Simulation summary

DFT-r2SCAN run on ScPt3Al in Cmmm finished: bulk modulus B0 = 196 GPa
DFT-r2SCAN run on W3In in P2_1/m, monoclinic finished: calculated density = 14.91 g cm⁻³, decomposition energy (negative if stable) = 31 meV atom⁻¹, energy of cohesion = 6.54 eV/atom, total DOS at the Fermi energy = 0.41 per eV per atom
DFT-r2SCAN run on Mn2Co4SiAs in I4_1/amd, tetragonal finished: bulk modulus B0 = 220 GPa
DFT-PBEsol run on SrCo2P2 in I4/mmm, tetragonal finished: V/N = 15.9 A^3/atom; vs measured: volume 16.71 Å³/atom (diffraction)